First-principles data

Calculations on AgCl4LiMn in Imma, orthorhombic with DFT-HSE06 yield a computed energy gap of 4.4 eV. Calculations on Ga3SrY in Cmcm, orthorhombic with DFT-r2SCAN yield an average volume of strontium atoms by Bader partitioning of 22.7 Å3, an average volume of yttrium atoms by Bader partitioning of 17.8 Å3 and an average volume of gallium atoms by Bader partitioning of 27.7 Å3. With DFT-r2SCAN, we obtain for ordered CaPt2Sn0.5Si1.5 in P-4m2, tetragonal a CIELAB lightness L* of 83, an a* of -1, a color parameter b* of 12 and a CIELAB chroma C* of 12. Calculations on AgAuPd6 in C2/m, monoclinic with DFT-r2SCAN yield a normalized volume derivative of the magnetic moment, (V/M)(dM/dV) of 1.70 and a hydrostatic bulk modulus of 167 GPa. Calculations on IrNb5Ta2 in I4/mmm, tetragonal with DFT-r2SCAN yield an enthalpy of formation of -0.2 eV per atom. Calculations on AsCuZn in P63mc, hexagonal with DFT-r2SCAN yield a bulk elastic modulus of 81 GPa. With DFT-r2SCAN, we obtain for SrNi4Ge6 in I-42m a ⟨q_Bader⟩(Sr) of 1.32 e, a ⟨q_Bader⟩(Ni) of -0.21 e and a ⟨q_Bader⟩(Ge) of -0.08 e. Calculations on δ-potassium hexafluoroaluminate with DFT-r2SCAN yield an enthalpy of formation of -3.4 eV per atom. Experimentally, K3AlF6 (I41/a) has a formation enthalpy of -3326.3 kJ/mol, or -3.4475 eV/atom (298 K). Calculations on Au11CaCu in C2/m, monoclinic with DFT-r2SCAN yield a calcium 3d density of states at the Fermi energy per eV per calcium atom of 0.20, a copper 3d density of states at the Fermi energy per eV per copper atom of 0.11 and a gold 5d density of states at the Fermi energy per eV per gold atom of 0.073. With DFT-r2SCAN, we obtain for Hf3Rh5 in Pbam, orthorhombic an atomic volume of 16 Å³ per atom. In experiments on Hf3Rh5 (Pbam), the volume is 15.90 Å³/atom (diffraction). With DFT-r2SCAN, we obtain for H6LaNaSr in P3, trigonal a convex hull distance ΔE_hull of 10 meV per atom, a cohesive energy of 2.90 eV per atom and a mass density of 3.39 g cm⁻³. Calculations on Mo2AlSi3 in P4mm with DFT-r2SCAN yield a real part of the dielectric constant at a wavelength of 633 nm of 16 and an ε″(633 nm) of 9.7. Calculations on K2BaPu3O12 in P-1 with DFT-r2SCAN yield a convex hull distance ΔE_hull of 51 meV per atom, a cohesive energy of 5.21 eV per atom, a mass density of 6.02 g cm⁻³ and a SOC-corrected formation energy of -2.657 eV per atom. With DFT-r2SCAN, we obtain for Co2Fe8Si in C2/m, monoclinic an enthalpy of formation of -0.1 eV per atom. With DFT-r2SCAN, we obtain for Sr2CaMg6 in P6/mmm an unscreened Drude ħω_p of 3.98 eV, a minimum Drude plasma frequency over polarization directions of 3.67 eV, a lowest plasmon frequency of 9.71 eV, a plasmonic FOM (−Re ε/Im ε) at 633 nm of 1.3, a solar absorptance α_s (opaque) of 24 % and a daylight transmission at 10 nm thickness of 45 %. With DFT-r2SCAN, we obtain for ordered ScPtIn0.5Al1.5 in Cm, monoclinic an unscreened Drude ħω_p of 3.92 eV, a minimum Drude plasma frequency over polarization directions of 2.92 eV, a lowest plasmon frequency of 15.20 eV, a plasmonic FOM (−Re ε/Im ε) at 633 nm of 0.11, a solar absorptance α_s (opaque) of 44 % and a daylight transmission at 10 nm thickness of 26 %.